First-principles data

According to LDA, orthorhombic Cd3Zn2Se2Te3 (space group Imm2, #44) has a volume per atom of 28.5 A^3/atom.
At the r²SCAN level, orthorhombic Nb2Ga3Pd3 (space group C222, #21) shows a volume per atom of 15.6 A^3/atom.
At the TM level, tetragonal Ta2Pb (space group I4/mmm, #139) (under biaxial strain of -2.4% in the (110) plane) shows a volume per atom of 18.9 A^3/atom.
At the GGA-PBEsol level, Zr4CN (space group I-4m2) shows a volume per atom of 16.5 A^3/atom.
According to SevenNet-0 (machine-learned potential), tetragonal Cs2Ca2SbBi (space group P4mm, #99) (remark: doubtful: it relaxed to a cell whose proportions differ from the given one's by over 8%) has a volume per atom of 45.7 A^3/atom.
At the optB86b-vdW level, PbSnSSe (space group R3m) shows a volume per atom of 26.7 A^3/atom.
At the LDA level, monoclinic Ca4SeSF4 (space group C2/m, #12) shows a volume per atom of 16.6 A^3/atom.
At the GGA-PBEsol level, trigonal Be2HgZn3Te6 (space group P3m1, #156) shows a volume per atom of 27.0 A^3/atom.
According to HSE, Zr4CdGa (space group I422) has a volume per atom of 21.4 A^3/atom.
According to PET-OMAD-S (machine-learned potential), orthorhombic MgHg2Zn2Te5 (space group Imm2, #44) has a volume per atom of 31.6 A^3/atom.
At the PET-OMAD-S (machine-learned potential) level, MgSnTe2 (space group R-3m) (at 2 GPa) shows a volume per atom of 27.3 A^3/atom.
According to MS1, tetragonal Cd4SnS5 (space group I4/mmm, #139) has a volume per atom of 21.4 A^3/atom.
According to GFN1-xTB (tight binding), orthorhombic In4AlP4As (space group Imm2, #44) has a volume per atom of 25.5 A^3/atom.
According to LDA, NiAs-type PdTe has a volume per atom of 20.4 A^3/atom. In experiments on it, the volume is 21.17 Å³/atom (diffraction).
At the PET-OMAD-S (machine-learned potential) level, dolomite-type BaB2SnO6 (under biaxial strain of -0.5% in the (0001) plane) shows a volume per atom of 12.9 A^3/atom.
At the BLYP level, orthorhombic Fe2PtPd (space group Cmmm, #65) shows a volume per atom of 14.7 A^3/atom.